Formula & Symmetry & Case & Theory & Remark & Result & lab value \\
\hline
Co$_6$TaTi & P4/mmm & ε_[100] = +3%, uniaxial & EAM (force field) & - & strain energy per atom 3.628 meV per atom; uniaxial stress (tension positive) 3.150 GPa & - \\
BiTl$_2$SbTe$_4$ & C2/m & ε_[100] = -0.75%, uniaxial & DFT (PBE) & - & average volume per atom 35 Å³ per atom & - \\
MoNbSe$_3$S & P3m1 & -3% isotropic strain within the (0001) plane & r2SCAN+rVV10 & - & D(E$_F$) 0.473 states/eV per atom & - \\
W$_4$Se$_3$Te$_5$ & P3m1 & - & rev-vdW-DF2 & - & electron effective mass 0.48 m_0 & - \\
WTaC$_2$ & P4/mmm & +2.4% (001) biaxial strain, out-of-plane dimension fixed & DFT (PBEsol) & - & wavenumber of the lowest-lying optical phonon at the Brillouin zone centre (negative if imaginary) 104.4 cm^-1 & - \\
MoWS$_3$Te & P3m1 & -1.5% isotropic strain within the (0001) plane & PBE+D3(BJ) & - & a 3.183 Å; c 12.51 Å; density 7.615 g/cm³; average nearest-neighbor distance 2.453 Å; d$_{min}$(S–first shell) 2.397 Å; maximum first-shell bond length around sulfur 2.409 Å & - \\
cubic HfPbO$_3$ & - & - & r2SCAN meta-GGA & doubtful: it includes the strain energy of another functional's geometry & formation energy per atom -2.8 eV per atom & - \\
CaSO$_4$ & F-43m & pressure: 3 GPa & SCAN & - & calculated minimum direct energy gap 5.775 eV & - \\
Ga$_2$PdLi & Fm-3m & - & WC & - & electronic DOS in a window of about ±0.2 eV centered on the Fermi energy 0.251 states/eV per atom; ⟨v$_F$⟩ 10.34 10⁵ m/s & - \\
FeRuBi$_2$O$_6$ & R3 & +1% isotropic strain within the (0001) plane & PET-OMat-S (machine-learned potential) & - & average volume per atom 13 Å³ per atom & - \\
VNb$_2$Ta$_3$N$_6$ & P3 & -1.2% isotropic strain within the (0001) plane & DFT-LDA & - & electronic DOS in a window of about ±0.4 eV centered on the Fermi energy 0.160 states/eV per atom & - \\
RuNbN2 & R-3m & - & r2SCAN meta-GGA & - & electronic DOS in a window of about ±0.2 eV centered on the Fermi energy 0.391 states/eV per atom; ⟨v$_F$⟩ 5.916 10⁵ m/s & - \\
InSbSe$_3$ & R3m & -1.5% isotropic strain within the (0001) plane & rVV10 & - & calculated minimum direct energy gap 0.548 eV & unstrained InSbSe3 (Pnma): band gap 0.92 eV (optical measurement) \\
SnZrHf$_2$Se$_8$ & - & sheet, ε$_{biax}$ = -1% in plane & DFT (PBEsol) & - & strain energy per atom 2.153 meV per atom; average in-plane stress (tensile positive) -0.826 N/m & - \\
NbTaN$_2$ & Imm2 & ordered Imm2 structure with 58% unlike-atom pairs & PET-OMat-S (machine-learned potential) & - & formation energy per atom -1.2 eV per atom & - \\
Sn$_2$ZrHfSe$_8$ & - & sheet, uniaxially strained by +2.4% along a shortest lattice vector & DFT (PBEsol) & - & work function 5.9 eV & - \\
ZnMnMgN$_3$ & Cc & +2.4% (100) biaxial strain, out-of-plane dimension fixed & DFT (PBE) & - & electronic DOS in a window of about ±0.4 eV centered on the Fermi energy 0.223 states/eV per atom; spin polarization near E$_F$ 31.29 %; highest spin moment of any atom 1.546 μB; strain energy per atom 12.14 meV per atom; mean in-plane stress (negative in compression) 7.106 GPa & - \\
HfV2C3 & C2/m & - & DFT (PBE) & - & average nearest-neighbor distance at the 6-coordinate V site 2.139 Å & - \\
CoPd & R-3m & -1.5% isotropic strain within the (0001) plane & DFT (PBEsol) & not the ground state & average volume per atom 13 Å³ per atom & - \\
CuTa$_3$ & Pm-3m & - & r2SCAN meta-GGA & - & electronic DOS in a window of about ±0.2 eV centered on the Fermi energy 1.072 states/eV per atom; ⟨v$_F$⟩ 3.708 10⁵ m/s & - \\
InS & - & sheet, on the lattice of InSe & r2SCAN+rVV10 & - & ionization energy 5.9 eV & - \\
In2GaAs3 & P3m1 & - & DFT (PBE) & doubtful & elastic stiffness constant C$_{44}$ 24.53 GPa; Poisson's ratio (Voigt–Reuss–Hill average) 0.294; H$_V$ (empirical estimate) 3.704 GPa; longitudinal sound velocity v$_l$ (polycrystalline) 4.004 km s⁻¹; polycrystalline transverse sound velocity 2.164 km s⁻¹; Debye temperature from elastic constants 237.7 K & - \\
NbTaY$_2$O$_8$ & C2 & ε_[100] = -2.4%, uniaxial & DFT (PBEsol) & - & average volume per atom 12 Å³ per atom & - \\
wurtzite AlSb & - & - & DFT-LDA & - & average volume per atom 29 Å³ per atom & AlSb (F-43m): volume 28.86 Å³/atom (diffraction) \\
Ni$_3$Pd$_2$Fe & P4mm & - & EAM (force field) & - & wavenumber of the lowest-lying optical phonon at the Brillouin zone centre (negative if imaginary) 84.67 cm^-1 & - \\
SrZrO3 & Pnma & +1.5% uniaxial strain along [010], other dimensions held & DFT (PBEsol) & - & strain energy per atom 2.542 meV per atom; uniaxial stress (tension positive) 4.061 GPa & - \\
PtMoSe$_4$ & P2/m & - & DFT-LDA & - & electronic DOS in a window of about ±0.2 eV centered on the Fermi energy 0.642 states/eV per atom & - \\
TaBiC$_2$ & R3m & - & PBE+D3(BJ) & doubtful & electron effective mass 0.52 m_0 & - \\
GaInAsSb & R3m & under uniaxial strain of +2% in the [0001] direction, other dimensions fixed & DFT (PBEsol) & - & electronic DOS in a window of about ±0.2 eV centered on the Fermi energy 0.128 states/eV per atom; strain energy per atom 3.401 meV per atom; uniaxial stress (tension positive) 1.920 GPa & - \\
ScLi$_5$N$_2$Te & P4/mmm & in the Li$_5$GaN$_2$Te lattice & rSCAN & - & calculated minimum direct energy gap 0.535 eV & - \\
baddeleyite (ZrO$_2$) & - & -0.8% isotropic strain within the (010) plane & PBE0@PBE & - & calculated band gap 6.3 eV & unstrained ZrO2 (P21/c): band gap 5.5 eV \\
AuSbZr$_2$O$_6$ & P4/mmm & - & SevenNet-0 (machine-learned potential) & - & average volume per atom 14 Å³ per atom & - \\